r2SCAN meta-GGA gives BaMg5P4 (P-3m1) a volume of 22.2 Å³ per atom.
HSE06 hybrid DFT gives Ca3W2As6 (I4/mmm) a lowest optical phonon at the zone centre (negative if imaginary) of -177.6 cm⁻¹.
DFT-LDA predicts that SrAlGaB2O7 (R3) has a calculated smallest direct gap of 4.244 eV.
BEEF-vdW gives Zr2P2TeSe (Imm2) a bulk modulus of 97 GPa.
Experimentally, unstrained Ba2CaWO6 (I4/m) has a band gap of 3.6 eV (powder, diffuse reflectance). HSE06 hybrid DFT gives Ba2CaWO6 (C2/m) (uniaxially strained by +1% along [001]) a calculated band gap of 4.34 eV.
r2SCAN+SOC gives SrPd2Sn2 (C2/m) a density of states within about 0.2 eV of the Fermi level of 0.430 states/eV per atom.
DFT (PBEsol) predicts that Mg2CdHgSe4 (Pm) (+1% biaxial strain in the (100) plane) has a volume of 28.4 Å³ per atom.
MS-PBEl predicts that ScIn4N5 (I-4m2) (remark: doubtful: the gap is so narrow that the bands may be inverted) has a hole mass (harmonic mean over directions) of 0.580 m_e.
PET-OMat-S (machine-learned potential) predicts that MgZn2O3 (I-4m2) (at 4 gigapascals) has a mean lattice thermal conductivity at 300 K of 34.37 W/(m K), a lattice thermal conductivity across the c axis at 300 K of 38.11 W/(m K) and a mean lattice thermal conductivity at 300 K with a single isotope of each element of 37.24 W/(m K).
SG4 predicts that Al2GeS (I-42d) has a formation energy of -0.32 eV per atom.
DFT (PBEsol) gives KGe2H3O5 (P1) (remark: without LO-TO splitting) a highest zone-center phonon frequency of 3558 cm⁻¹.
PBEsol+DMFT predicts that Rh5Ni (P4/mmm) (uniaxially strained by -2% along [001]) has a largest lasting moment of a d shell in the paramagnet of 0.215 μB, a largest instantaneous moment of a d shell of 1.325 μB and a mass enhancement of the quasiparticles of 1.340.